Calculated properties

Ge₁₂PbSn₃ (P3m1, no. 156) by r²SCAN -> mass density 5.696 g/cm³, average distance from each atom to its closest neighbor 2.526 Å, unit-cell parameter a 4.186 Å, lattice parameter c 27.57 Å, average of the 4 shortest interatomic distances from the Pb site 2.663 Å
Ni₄ReY (F-43m, no. 216) by rMS-RPBEl -> net spin moment 0.65 μB/atom
AgAl₆PtRu₂ (Amm2, no. 38) by PBEsol -> volume 14.2 A^3/atom
LiNaS₂Zn (Cm, no. 8), keeping the NaLiMnS₂ lattice by B3PW91 -> calculated VBM–CBM gap 3.22 eV; vs lab value: unstrained LiNaS2Zn (alloy, P-3m1): band gap = 3.41 eV (UV-Vis transmission)
Ba3SrNb2O9 (P-3m1), +6.75% shear strain between [0001] and [11-20] by HSE06 -> calculated minimum direct band gap 4.348 eV
BaSrZn6In (P-3m1), P-3m1 order with 100% unlike pairs by r2SCAN+SOC (remark: doubtful: it includes the strain energy of another functional's geometry) -> formation energy -0.22 eV per atom
Bi₂CaS₄ (I422, no. 97) by PBEsol -> volume 24.7 A^3/atom
Lu₂MoW (P4mm, no. 99), keeping the Sc₂WMo lattice by r²SCAN -> average DOS within approximately ±0.2 eV of the Fermi level 0.678 states/eV per atom, average Fermi velocity 3.956 10⁵ m/s
C2H5N3O3 (Cc) by HSE06+D3 -> unit-cell parameter a 9.305 Å, b-axis length 3.675 Å, lattice parameter c 12.70 Å, mass density 1.830 g/cm³, average distance from each atom to its closest neighbor 1.085 Å, angle between the a and c axes of the conventional cell 95.77 deg; vs lab value: a = 9.397, b = 3.673, c = 12.751 Å (single crystal, 77 K, single-crystal X-ray diffraction, on the paper's own axes)
CeCoSi (P4/nmm, no. 129), uniaxial [001] strain of -0.75% by r2SCAN+rVV10 -> net spin moment 0.43 μB/atom
Cd₂Mg₃Pt₂ (R-3m, no. 166) by HSE06 -> calculated VBM–CBM gap 0.00 eV
W4Ta3Mo9 (Pm-3m), +2.4% biaxial strain in the (110) plane by PET-OMAD-S (machine-learned potential) -> volume 16.1 A^3/atom
Y4AuZn (P4/mmm), -1.2% biaxial strain in the (001) plane by PBEsol -> volume 25.1 A^3/atom
LaO₁₂Ti₇ (Im-3, no. 204) by HSE06 -> max. atomic spin moment ms 0.946 μ_B
disodium hexafluorotitanate (Na₂TiF₆) (P-31m, no. 162) by PBEsol -> formation energy -3.20 eV per atom
BiCsSe₂ (R3m, no. 160) by GW (G0W0@r2SCAN) -> calculated minimum direct band gap 2.114 eV
Sr2HfTiO6 (P4/mmm), at 5 GPa by r2SCAN+D3(BJ)-ATM -> volume 12.6 A^3/atom
AuBiSn (R-3m, no. 166) by r2SCAN+rVV10 -> calculated VBM–CBM gap 0.00 eV
Sc4Au3Zn (P4/mmm) by MACE-MPA-0 (machine-learned potential) -> Hill-averaged shear modulus GH 40.36 GPa, E_VRH 103.5 GPa, single-crystal elastic constant C11 116.6 GPa, single-crystal elastic constant C12 60.52 GPa, single-crystal elastic constant C13 59.46 GPa, single-crystal elastic constant C33 119.2 GPa
A15 vanadium-gallium, FM ordering by r²SCAN -> average DOS within approximately ±0.2 eV of the Fermi level 1.224 states/eV per atom, spin polarization P close to the Fermi level -27.33 %
CuMoTi₆ (Cmmm, no. 65) by SG4 (remark: doubtful: it includes the strain energy of another functional's geometry) -> energy relative to the I4/mmm ordering -2.171 meV atom⁻¹
Cd₂PbSeTe₂ (P3m1, no. 156), at 1 GPa by r2SCAN+SOC -> mh* (harmonic average over directions) 0.287 m_0
Al₅Co₂Ru₃ (R-3m, no. 166), at 3 GPa by r²SCAN -> ΔV/V -1.372 %
La3CuGeS7 (P63) by HSE06 -> calculated minimum direct band gap 2.927 eV; vs lab value: band gap = 2.57 eV (hexagonal, approximate value)